{"formula": "Ge2HfO8Sn", "sg": "Cmmm, no. 65", "xc": "vdW-DF3-opt2", "calculated energy gap [eV]": 1.8}
{"formula": "CdF6Th", "sg": "Fm-3m, no. 225", "xc": "HSE06", "calculated energy gap [eV]": 7.5}
{"formula": "K2O6RuTa", "sg": "Fm-3m, no. 225", "xc": "HSE06", "remark": "not the ground state; doubtful", "calculated energy gap [eV]": 1.0}
{"formula": "InScCu2", "sg": "Immm", "xc": "HSE12s", "calculated energy gap [eV]": 0.0}
{"formula": "O5Sn2Zn3", "sg": "R3m, no. 160", "xc": "LDA", "calculated energy gap [eV]": 0.0}
{"formula": "NSe2", "sg": "Im-3, no. 204", "xc": "B3LYP", "calculated energy gap [eV]": 1.0}
{"formula": "S3Se2Te3Zr4", "sg": "P3m1, no. 156", "case": "lattice parameters set to Mo4S3Se2Te3 values", "xc": "r2SCAN+rVV10", "calculated energy gap [eV]": 0.0}
{"formula": "AgBaP", "sg": "Cmcm, no. 63", "xc": "PBEsol", "calculated energy gap [eV]": 0.0}
{"formula": "ordered Zr0.5Ti0.5O2", "sg": "C2, no. 5", "case": "under biaxial strain of +1.5% in the (001) plane", "measured": "unstrained Zr0.5Ti0.5O2 (alloy, Pbcn): band gap = 3.65 eV (diffuse reflectance at room temperature)", "xc": "evGW0@PBEsol", "calculated energy gap [eV]": 5.1}
{"formula": "In6NbSbTe4", "sg": "C2/m", "xc": "HSEsol", "calculated energy gap [eV]": 0.0}
{"formula": "InKS2", "sg": "I-4m2, no. 119", "xc": "HSE06", "calculated energy gap [eV]": 2.7}
{"formula": "CuFr5O2S", "sg": "P4/mmm, no. 123", "xc": "optPBE-vdW", "calculated energy gap [eV]": 0.3}
{"formula": "Al2MnTe4", "sg": "I-42m, no. 121", "case": "sheared by +2.25% between the [001] and [110] axes", "xc": "GW (G0W0 from r2SCAN)", "calculated energy gap [eV]": 2.4}
{"formula": "MgS2Te2Zn3", "sg": "C2, no. 5", "case": "uniaxial [100] strain of +1.6%, laterally clamped", "xc": "evGW0@r2SCAN", "calculated energy gap [eV]": 3.0}
{"formula": "GaNY3", "sg": "Pm-3m, no. 221", "case": "uniaxially strained by +0.8% along [001]", "xc": "r2SCAN+SOC", "calculated energy gap [eV]": 0.0}
{"formula": "NSbV2", "sg": "P63/mmc, no. 194", "case": "lattice parameters set to V2NAs values", "xc": "MS-PBEl", "calculated energy gap [eV]": 0.0}
{"formula": "Br6GeRbSb", "sg": "P312, no. 149", "case": "uniaxially strained by +2% along [0001]", "xc": "MS-B86bl", "calculated energy gap [eV]": 2.8}
{"formula": "Zn2GeTe4", "sg": "I-42m", "case": "+1.5% uniaxial strain along [100]", "xc": "r2SCAN+D3(BJ)-ATM", "calculated energy gap [eV]": 0.9}
{"formula": "AuCsMgTe2", "sg": "Cmme, no. 67", "xc": "LMBJ", "calculated energy gap [eV]": 2.9}
{"formula": "Si2CSn", "sg": "Fmm2", "case": "+3.6% biaxial strain in the (001) plane", "xc": "PBEsol0", "remark": "doubtful", "calculated energy gap [eV]": 1.0}
{"formula": "As2Au3CsRb2", "sg": "R-3m, no. 166", "xc": "evGW0@r2SCAN", "calculated energy gap [eV]": 1.9}
{"formula": "ClSeY", "sg": "Pmmn, no. 59", "xc": "DD-PBE0", "calculated energy gap [eV]": 3.8}
{"formula": "BGaP2", "sg": "P-4m2, no. 115", "xc": "r2SCAN", "calculated energy gap [eV]": 0.7}
{"formula": "MgNa2Se4Si", "sg": "I-42m, no. 121", "case": "lattice parameters set to Na2CdSiSe4 values", "xc": "PBEsol", "calculated energy gap [eV]": 2.0}
{"formula": "Ge3Se2Sn3Te4", "sg": "Cm, no. 8", "case": "under 4.5 GPa pressure", "xc": "PBE0", "calculated energy gap [eV]": 0.6}
{"formula": "GeLa4O14Si3", "sg": "Pm, no. 6", "xc": "DD-r2SCANH", "calculated energy gap [eV]": 7.9}
{"formula": "ZrTe (zirconium monotelluride)", "sg": "P4/nmm, no. 129", "case": "under biaxial strain of -2.4% in the (001) plane", "xc": "optB88-vdW", "calculated energy gap [eV]": 0.0}
{"formula": "CsK2Ag3Sb2", "sg": "R-3m", "xc": "HSE06", "calculated energy gap [eV]": 1.6}
{"formula": "AgAlS2 (silver aluminum sulfide)", "sg": "P3m1, no. 156", "measured": "AgAlS2 (I-42d): band gap = 3.13 eV (single crystal, room-temperature gap)", "xc": "HSE06", "calculated energy gap [eV]": 2.9}
{"formula": "BiCuO4", "sg": "Cmmm, no. 65", "case": "under biaxial strain of -1% in the (001) plane", "xc": "WC", "calculated energy gap [eV]": 0.0}
{"formula": "AsGa4In3P6", "sg": "R3m, no. 160", "xc": "HSE06", "calculated energy gap [eV]": 1.5}
{"formula": "Mg2Pd3Sb", "sg": "P-3m1", "case": "-2.4% biaxial strain in the (0001) plane", "xc": "AM05+SOC", "calculated energy gap [eV]": 0.0}